Simulation summary

- Mn$_3$Fe$_6$Ni$_4$Pt$_2$ (P-1): GGA-PBEsol (remark: doubtful) mean atomic volume 11.1 Å3/atom
- Fe$_5$Co$_2$Pt$_2$Ni (P4mm), (100) plane strained biaxially by +2.4%: SevenNet-l3i5 (machine-learned potential) mean atomic volume 12.6 Å3/atom
- ordered Si$_{2.5}$Ge$_{0.5}$C$_2$ (Imm2), +1% strain applied along the [100] axis: GGA-PBEsol mean atomic volume 11.9 Å3/atom
- Pd$_2$Ni (I4/mmm), FM ordering: r²SCAN mean atomic volume 13.6 Å3/atom
- Ca$_5$Cd$_4$Sn (P4/mmm): HSE mean atomic volume 28.5 Å3/atom
- W$_3$Au (Pm-3n): GGA-PBEsol mean atomic volume 15.8 Å3/atom
- LaTiO$_3$ (Imma): GGA-PBEsol mean atomic volume 12.0 Å3/atom; vs experimental value: LaTiO3 (Pm-3m): volume 12.05 Å³/atom (diffraction)
- Mg$_2$CoCuO$_6$ (R3): r²SCAN mean atomic volume 9.5 Å3/atom
- La2CoIn8 (P4/mmm): PET-OMat-S (machine-learned potential) mean atomic volume 25.3 Å3/atom
- Cu3CS4 (I-42m), +0.5% uniaxial strain along [001]: GGA-PBEsol mean atomic volume 15.0 Å3/atom
- Ta$_4$Ru$_5$Al (P4/mmm): GGA-PBEsol mean atomic volume 15.1 Å3/atom
- MgCd3Te4 (R3m): HSE mean atomic volume 34.9 Å3/atom
- C$_6$HBr$_2$N$_3$O$_6$ (C2), under 3 GPa pressure: r2SCAN+D3(BJ) mean atomic volume 12.2 Å3/atom; vs experimental value: C6HBr2N3O6 (C2) at ambient pressure: volume 14.61 Å³/atom (296 K, diffraction)
- InAl4P2As3 (Imm2): PET-MAD-S 1.6 (machine-learned potential) mean atomic volume 22.9 Å3/atom
- Y₂CoWO₆ (#148): GGA-PBEsol mean atomic volume 11.4 Å3/atom
- ramsdellite TiO2 (Pnma), +2% biaxial strain in the (100) plane: GGA-PBEsol mean atomic volume 11.6 Å3/atom; vs experimental value: unstrained TiO2 (Pnma): volume 11.43 Å³/atom (diffraction)
- Pd8Ge (I4/mmm): r2SCAN+rVV10 mean atomic volume 14.6 Å3/atom
- Pb3SnMgTe5 (R3m): GGA-PBEsol mean atomic volume 31.5 Å3/atom
- TiGe (P4/mmm): PET-OMAD-S (machine-learned potential) mean atomic volume 15.2 Å3/atom
- CN6O (Pnma), +2.25% biaxial strain in the (001) plane: rev-vdW-DF2 (remark: doubtful: the pseudopotential, basis or grid may have caused an error) mean atomic volume 13.7 Å3/atom; vs experimental value: unstrained CN6O (Pnma): volume 13.58 Å³/atom (150 K, diffraction)
- TiMnIrPd (P4$_2$/mmc): GGA-PBEsol mean atomic volume 13.9 Å3/atom
- NaSrTiBiO$_6$ (F-43m): GGA-PBEsol mean atomic volume 12.9 Å3/atom
- Co2C (Pnnm), -0.8% uniaxial strain along [001]: GGA-PBEsol mean atomic volume 8.9 Å3/atom; vs experimental value: unstrained Co2C (Pnnm): volume 9.38 Å³/atom (diffraction)
- MgSiO$_3$ (P2$_1$/c): r2SCAN+D3(BJ) mean atomic volume 10.3 Å3/atom; vs experimental value: MgSiO3 (Pbca): volume 10.41 Å³/atom (diffraction)